Hf1 Ir2 Mg1 (space group P4/mmm, tetragonal) | DFT (PBEsol) | cell volume per atom: 15.9 A^3/atom
Ge4 Nb2 Sb4 Ta1 V1 (space group I4mm, tetragonal) | r2SCAN meta-GGA | cell volume per atom: 18.7 A^3/atom
Br2 C1 Y2 (space group R3̄m, rhombohedral) | rVV10 | cell volume per atom: 24.0 A^3/atom
ordered BaSi₁.₂₅Ge₀.₇₅ (space group R3, rhombohedral) | HSE06 hybrid DFT | cell volume per atom: 26.1 A^3/atom
Ti2NbCN2 (space group I4mm) | r²SCAN+SOC | cell volume per atom: 10.2 A^3/atom
SnAu (space group Pm-3m) | r2SCAN meta-GGA | cell volume per atom: 21.8 A^3/atom; vs expt.: SnAu (P63/mmc): volume = 22.35 Å³/atom (diffraction)
C1 Hf1 N2 Ti3 (space group P1, triclinic) | PET-OMAD-S (machine-learned potential) | cell volume per atom: 11.4 A^3/atom
Br4 I2 Pb1 Th1 (space group Cc, monoclinic) | r2SCAN meta-GGA | cell volume per atom: 40.6 A^3/atom
FeIrMnGa (space group F-43m) | OFR2 | cell volume per atom: 13.0 A^3/atom
Ca1 Pb2 S2 Sn1 Te2 (space group P2/m, monoclinic) | r2SCAN meta-GGA | cell volume per atom: 29.9 A^3/atom
Bi3 O6 Sb1 (space group Pc, monoclinic) | DFT (PBEsol) | cell volume per atom: 15.9 A^3/atom
BeZnSe2 (space group Pmc21) | PET-MAD-S 1.6+D3(BJ) (machine-learned potential) | cell volume per atom: 19.5 A^3/atom
Ge2 Nb1 Ta2 (space group P4/mbm, tetragonal) | r2SCAN meta-GGA | cell volume per atom: 16.6 A^3/atom
Hf2 Si2 Ti1 (space group C2/m, monoclinic) | HSE06 hybrid DFT | cell volume per atom: 17.4 A^3/atom
Mo6 Nb1 (space group R3̄, rhombohedral) | DFT (PBEsol) | cell volume per atom: 15.6 A^3/atom
SrCaCo4GaB3 (space group C2) | r2SCAN meta-GGA | cell volume per atom: 13.7 A^3/atom
Au3 Sn2 (space group Fdd2, orthorhombic) | MACE-MPA-0 (machine-learned potential) | cell volume per atom: 21.8 A^3/atom
S1 Se5 Sn6 (space group C2/m, monoclinic) | PET-OMat-S (machine-learned potential) | cell volume per atom: 27.3 A^3/atom
ordered Ta₀.₂₅Nb₀.₇₅S₂ (space group R3m, rhombohedral) | rev-vdW-DF2 | cell volume per atom: 19.3 A^3/atom
Cs2 Pb2 Se4 Sr1 (space group C2/m, monoclinic) | r2SCAN meta-GGA | cell volume per atom: 37.1 A^3/atom
Li2LaSbO4 (space group Imma) | r2SCAN meta-GGA | cell volume per atom: 13.8 A^3/atom
As1 In3 P2 (space group Cc, monoclinic) | r2SCAN meta-GGA | cell volume per atom: 26.6 A^3/atom
ordered YTe₀.₅Se₀.₅ (space group P4mm, tetragonal) | r2SCAN meta-GGA | cell volume per atom: 26.9 A^3/atom
CaV2Ga4 (space group I4/mmm) | r2SCAN meta-GGA | cell volume per atom: 16.2 A^3/atom
Hf5N4 (space group I4/m) | DFT (PBEsol) | cell volume per atom: 12.6 A^3/atom
K5H3F2 (space group C2/m) | SevenNet-l3i5 (machine-learned potential) | cell volume per atom: 21.4 A^3/atom
δ-Al3Ni2 (space group P-3m1) | GAM | cell volume per atom: 13.7 A^3/atom
F5 K2 Na1 O1 Ti1 (space group I4mm, tetragonal) | HSE06 hybrid DFT | cell volume per atom: 14.7 A^3/atom
C54 TiGe₂ (space group Fddd, orthorhombic) | DFT-LDA | cell volume per atom: 15.1 A^3/atom; vs expt.: volume = 15.97 Å³/atom (diffraction)
Al1 Nb1 Ni4 (space group F4̄3m, cubic) | HSE06 hybrid DFT | cell volume per atom: 12.1 A^3/atom
Ag3PdAu2Sn8 (space group Pm) | r2SCAN meta-GGA | cell volume per atom: 23.5 A^3/atom
Te8 V9 (space group P1, triclinic) | DFT (PBEsol) | cell volume per atom: 19.9 A^3/atom